## Ni2AgAl4 (R-3m)
DFT (r2SCAN) results
E_f: -0.25 eV atom⁻¹

## cesium tin hydride CsSnH (P2₁/m)
PET-OMat-S (machine-learned potential) results
volume: 35.3 Å3/atom

## barium difluoride (P4/nmm)
PET-OMAD-S (machine-learned potential) results
volume: 17.8 Å3/atom
experiment: BaF2 (Fm-3m): volume = 19.86 Å³/atom (diffraction)

## C₄H₄GaI₃N₂ (P1̄), pressurized to 2 GPa
r2SCAN+D3(BJ) results
lowest zone-center optical phonon frequency (negative if imaginary): 26.55 1/cm

## Ti2FeCu9 (P4/mmm)
DFT-PBEsol results
volume: 12.3 Å3/atom

## Na₉NTe₃ (Pm3̄m)
DFT-PBEsol results
remark: doubtful
harmonic average of the effective mass of holes over crystal directions: 1.428 m_0

## Au-Co-Sn compound AuCo₅Sn₆ (P3̄m1)
DFT (LDA) results
electronic density of states near the Fermi level (within about 0.4 eV): 0.849 states/eV per atom
maximum site-projected spin moment: 0.000 μ_B

## Ir-In compound IrIn₂ (Fm3̄m)
DFT (r2SCAN) results
volume: 21.4 Å3/atom